crystal & space group & experiment & method & result \\
\hline
O7Ti2W & P2_1, no. 4 & - & r²SCAN+rVV10 & calculated direct band gap 2.12 eV \\
Ba2MgN3Sm & C2/m, no. 12 & - & r2SCAN meta-GGA & mass per unit volume 5.58 g/cm^3; E_hull (compound itself excluded from the hull) 73 meV atom⁻¹ \\
LuOsPd & Imma & - & r2SCAN meta-GGA & net spin moment 0.0 Bohr magnetons per atom \\
CV & P6_3/mmc, no. 194 & CV (Fm-3m): volume 9.14 Å³/atom (diffraction); CV (NaCl type, Fm-3m): formation enthalpy -102.6 kJ/mol & the learned potential PET-OMATPES, at its own relaxed structure and not DFT's & equilibrium volume predicted by a machine-learned interatomic potential 9.09 Å^3/atom; E_f (MLIP energies, MLIP-relaxed geometries) -0.495 eV per atom; ΔE_MLIP vs. competing phases (all phases MLIP-relaxed) 76 meV atom⁻¹ \\
GeScTa6 & Cmcm, no. 63 & - & r2SCAN meta-GGA & E_hull (compound itself excluded from the hull) 40 meV atom⁻¹; crystal binding energy relative to isolated atoms 7.17 eV per atom; density of states at the Fermi level 0.99 per eV per atom \\
(010)-oriented GaLiS2 surface & Pca2_1, no. 29 & - & r2SCAN meta-GGA & VBM depth below vacuum 6.6 eV \\
S5Sc2 & P-1, no. 2 & - & r²SCAN+rVV10 & formation energy -1.5 eV per atom \\
Cr2GeC MAX phase & P63/mmc & bulk modulus 182 GPa (MAX phase) & DFT (PBEsol) & K0 208 GPa \\